Simulation summary

formula & space group & system & theory & remark & result & observed \\
\hline
GaAs & P63/mmc & - & LAK & - & volume 19.9 Å³/atom & GaAs (F-43m): volume 22.59 Å³/atom (diffraction) \\
BiScO3 (bismuth scandium oxide) & R3c & at 5 GPa & SevenNet-0 (machine-learned potential) & - & volume 13.4 Å³/atom & BiScO3 (C2) at ambient pressure: volume 13.73 Å³/atom (diffraction) \\
ordered MoS1.5Te0.5 & Imm2 & [100] axis strained by +1.6%, remaining dimensions unchanged & PBE+D3(BJ) & - & mean distance to the nearest neighbour 2.449 Å; shortest distance from S to its first shell of neighbours 2.384 Å; longest distance from S to its first shell of neighbours 2.428 Å & - \\
HfTaNb2N4 (hafnium tantalum niobium nitride) & P3m1 & - & r2SCAN & - & density of states within about 0.2 eV of the Fermi level 0.249 states/eV per atom & - \\
RuNiGaAl intermetallic & P4mm & - & r2SCAN & - & calculated band gap 0.00 eV & - \\
MgCu2Se2 & P-4m2 & - & PET-MAD-S 1.6 (machine-learned potential) & without LO-TO splitting & highest zone-center phonon 288 cm-1 & - \\
MoAl2 intermetallic & I4_1/amd & at 4 GPa & PW91 & doubtful: the average over energy may be far from the value at the Fermi level itself, and can even change the other way & density of states within about 0.4 eV of the Fermi level 0.765 states/eV per atom & - \\
Al1 B7 N8 & Fmm2 & at 2 GPa & PBE+D3(BJ) & - & volume 9.0 Å³/atom & - \\
ordered In0.5Al0.5As0.5Sb0.5 & Ima2 & Ima2 site ordering & PBE+D3(BJ) & doubtful: it includes the strain energy of another functional's geometry & formation energy -0.15 eV/atom & - \\
N2 S1 Sn2 & P6_3/mmc & - & PBEsol & - & formation energy 0.12 eV/atom & - \\
W2CoSi (tungsten cobalt silicide) & F-43m & - & PET-OMat-S (machine-learned potential) & - & bulk modulus 243 GPa & - \\
Ba2OsAlSe6 (barium osmium aluminum selenide) & Fm-3m & - & MACE-MPA-0 (machine-learned potential) & - & formation energy -0.82 eV/atom & - \\
S1 Sb2 Te2 & R3m & - & PBE+D3 & - & volume 29.7 Å³/atom & - \\
ordered W0.5Mo0.5S1.75Se0.25 & P3m1 & (0001)-plane biaxial strain: +2%, cell clamped out of plane & GFN1-xTB (tight binding) & doubtful: it relaxed to a cell whose proportions differ from the given one's by over 8% & electron effective mass 0.80 m_e & - \\
rock-salt HfN & Fm-3m & - & r2SCAN & - & density of states within about 0.2 eV of the Fermi level 0.295 states/eV per atom; mean Fermi velocity 11.21 10⁵ m/s & - \\
α-LiFeO2-type LiInO2 & - & - & LDA+SOC & - & hole mass (harmonic mean over directions) 1.000 m_e & - \\